First-principles data

| Compound | Space group | System | Theory | Result | lab value |
|---|---|---|---|---|---|
| cubic Pt | Fm-3m, #225 | - | LDA | mean atomic volume 15 A^3/atom | volume 15.08 Å³/atom (diffraction) |
| rhombohedral Cs4ZrGeCl12 | R-3m, #166 | - | PBEsol | mean atomic volume 30 A^3/atom | - |
| NbSnS4 | - | 2D form | PW91+SOC | electronic density of states near the Fermi level (within about 0.2 eV) 0.458 states/eV per atom | - |
| orthorhombic ordered Ge0.5Si0.5O2 | Cmmm, #65 | - | PBE | softest optical mode frequency at q = 0 (negative if unstable) 184.9 1/cm; relative permittivity ε_r (electronic contribution, averaged over directions) 3.941 | - |
| Co2CuAl3 | C2/m | -3.6% biaxial strain in the (001) plane, other dimensions held | PBE | net magnetic moment μ 0.2 μ_B/atom | - |
| orthorhombic AgCoO4 | Amm2, #38 | - | PBEsol | theoretical density 6.133 g/cm3; average nearest-neighbor distance ⟨d_NN⟩ 1.927 angstrom; lattice parameter along the a axis 4.109 angstrom; lattice parameter b 2.838 angstrom; c-axis lattice parameter 10.72 angstrom; ⟨d⟩ from the Co site to its 4 NNs 1.839 angstrom | - |
| tetragonal LiInO2 | - | ε_[001] = +2%, uniaxial | HSE06@PBE | calculated band gap 3.3 eV | unstrained LiInO2 (tetragonal, I41/amd): band gap 4.0 eV (powder, UV-vis diffuse reflectance) |
| rhombohedral Co2NiCu2 | R3m, #160 | - | revPBE | net magnetic moment μ 0.7 μ_B/atom | - |
| spinel Co3S4 | - | - | PBEsol | electronic density of states near the Fermi level (within about 0.4 eV) 0.610 states/eV per atom | - |
| tetragonal Au | I4/mmm, #139 | - | PBEsol | elastic stiffness constant C44 44.41 GPa | - |
| hexagonal MgS | P63mc, #186 | - | mBJ | hole effective mass m_h* harmonically averaged over directions 1.020 m_0 | - |
| orthorhombic ordered W0.5Mo0.5O3 | Pmc21, #26 | ε_[010] = +1%, uniaxial | rVV10 | d_max from Mo to its first coordination shell 2.173 angstrom; average lateral strain -0.312 % | - |